Simulation summary

Within r2SCAN+DMFT at 600 K with a fixed double counting, Ti₄Ta₃Mn (Im3̄m) (double counting: fixed, bands: r2scan, kelvin: 600) is found to have a minimum of the magnetic-ion character at the VBM and at the CBM (DMFT, 0 if gapless or if the gap is set by a wide band) of 0.00 %.

Within r2SCAN+U, La₃Cu₃MnO₇ (R3m) is found to have a crystal density of 5.30 g/cm³.

Within r2SCAN+rVV10, indium sulphide (R3m) (treated as non-magnetic) is found to have an atomic volume of 24 Å³ per atom. When In2S3 (R-3c) is measured, the volume is 21.83 Å³/atom (diffraction).

Within r2SCAN, LaYCo2C2 (P-4m2) is found to have a crystal density of 6.24 g/cm³, a cohesion energy of 5.74 eV atom⁻¹ and a Fermi-level density of states of 0.456 per eV per atom.

Cs₈CrO₅(N₃)₃F (P1) was studied in r2SCAN+rVV10, where its computed band-gap energy equals 0.7 eV.

CdInTiF₆ (P1) was studied in r2SCAN+U, where its crystal density equals 3.80 g/cm³.

Within r2SCAN, MgSiO3 (Pbcn) is found to have a crystal density of 3.10 g/cm³, a ΔE vs. competing phases of 6 meV/atom and a cohesion energy of 6.04 eV atom⁻¹. As measured, it has a density of 3.1 g/cm³ (protoenstatite, theoretical (X-ray) density).

IrI₂Br₂ (C2/m) was studied in r2SCAN+rVV10, where its formation energy from the elements equals -0.2 eV atom⁻¹.

tantalum ditelluride (C2/m) (treated as non-magnetic) was studied in r2SCAN+rVV10, where its crystal density equals 9.09 g/cm³, its cohesion energy equals 4.86 eV atom⁻¹ and its Fermi-level density of states equals 0.45 per eV per atom. In the lab, TaTe2 (phase not stated) shows a density of 9.4 g/cm³ (monoclinic).

In₄As₂Se₃ (C2) was studied in r2SCAN+rVV10, where its computed smallest direct gap equals 0.77 eV.

Within r2SCAN, Ta2TcO7 (I-4m2) is found to have a net spin moment of 0.0 μB per atom.

Na2CrCl4 (P21/c) was studied in r2SCAN+U, where its atomic volume equals 23 Å³ per atom. Experimentally, it has a volume of 22.69 Å³/atom (diffraction).

PdB (P2/m) was studied in r2SCAN, where its crystal density equals 8.64 g/cm³, its ΔE vs. competing phases equals 130 meV/atom, its cohesion energy equals 5.22 eV atom⁻¹ and its Fermi-level density of states equals 0.15 per eV per atom.

Within r2SCAN, BaTa₃Zn₅ (I4/mmm) is found to have a crystal density of 9.33 g/cm³, a ΔE vs. competing phases of 95 meV/atom, a cohesion energy of 3.78 eV atom⁻¹ and a Fermi-level density of states of 0.64 per eV per atom.

Within r2SCAN, FrK2As (Fm-3m) is found to have an incompressibility of 16 GPa.

Zn₄MoN₄ (P2₁) was studied in r2SCAN, where its formation energy from the elements equals -0.3 eV atom⁻¹.

Within r2SCAN+D4, GaSbPo2 (R-3m) is found to have a net spin moment of 0.0 μB per atom.

Within r2SCAN, TiIrCu2 (Pnma) is found to have a formation energy from the elements of -0.4 eV atom⁻¹.

The (203̄) surface plane of Ti₆CN₃ (P2₁/m) was studied in r2SCAN, where its surface energy σ equals 2.2 J/m².

Within r2SCAN+U, Zn₅FeScO₈ (R3m) is found to have an incompressibility of 162 GPa.

Within r2SCAN, K10LaSi3O12(NO3) (R3) is found to have an atomic volume of 17 Å³ per atom.

Within r2SCAN+U, CoMnO3 (R-3) is found to have an incompressibility of 194 GPa.

CsV₃TeSe₂ (P2₁/m) was studied in r2SCAN+D4, where its net spin moment equals 0.3 μB per atom.

Within r2SCAN, the (100) surface plane of manganese gallium nitride (Pm3̄m) is found to have a surface energy σ of 1.1 J/m².